Mg<sub>4</sub>Pt<sub>3</sub>AuGa<sub>2</sub> (space group C2, monoclinic) by r²SCAN → density of states within about 0.2 eV of the Fermi energy 0.304 states/eV per atom
LuTi2Ga4 (space group I4/mmm), +2.4% uniaxial strain along [001] by rMS-RPBEl → density of states within about 0.2 eV of the Fermi energy 0.804 states/eV per atom, E(ε) − E(0) 5.263 meV/atom, σ<sub>uniaxial</sub> (tensile > 0) 3.862 GPa
HfAl<sub>2</sub> (space group P6/mmm, hexagonal) by r²SCAN → density of states within about 0.2 eV of the Fermi energy 0.390 states/eV per atom, avg. Fermi velocity v<sub>F</sub> 6.797 10⁵ m/s, Hill shear modulus 72.51 GPa, VRH Young's modulus 181.2 GPa, elastic constant C<sub>11</sub> 206.2 GPa, elastic constant C<sub>12</sub> 82.46 GPa
HfScTa<sub>4</sub> (space group F-43m, cubic) by BEEF-vdW → density of states within about 0.2 eV of the Fermi energy 2.370 states/eV per atom
MnPtNi<sub>4</sub> (space group Cmmm, orthorhombic) by HSE12s → density of states within about 0.2 eV of the Fermi energy 0.235 states/eV per atom, spin polarization near the Fermi level -27.38 %, highest spin magnetic moment among all atomic sites 4.459 μ_B
AgSb<sub>2</sub> (space group P-3m1, trigonal) by GGA-PBEsol → density of states within about 0.2 eV of the Fermi energy 0.471 states/eV per atom, directionally averaged bare plasma frequency 7.682 eV, in-plane Drude plasma frequency 7.857 eV, c-axis Drude plasma frequency 7.319 eV, mean ρ<sub>0</sub> × λ over crystal directions 10.08 10⁻¹⁶ Ω m², basal-plane ρλ 9.544 10⁻¹⁶ Ω m²
Ni<sub>2</sub>CuIn (space group Pmmm, orthorhombic) by r²SCAN → density of states within about 0.2 eV of the Fermi energy 0.438 states/eV per atom, avg. Fermi velocity v<sub>F</sub> 4.973 10⁵ m/s, directionally averaged bare plasma frequency 5.214 eV, mean ρ<sub>0</sub> × λ over crystal directions 10.89 10⁻¹⁶ Ω m², ΔE (vs. I4/mmm phase) 49.81 meV/atom
body-centered cubic molybdenum by revTPSS → density of states within about 0.2 eV of the Fermi energy 0.602 states/eV per atom, avg. Fermi velocity v<sub>F</sub> 8.041 10⁵ m/s, directionally averaged bare plasma frequency 8.658 eV, mean ρ<sub>0</sub> × λ over crystal directions 6.053 10⁻¹⁶ Ω m²; vs lab value: plasma energy = 5.78 eV (from infrared Drude fit, optical); Mo (Im-3m): product of resistivity and mean free path = 7.7 10⁻¹⁶ Ω m² (film, 295 K, by Fuchs' model, Fuchs-Sondheimer fit of resistivity against thickness)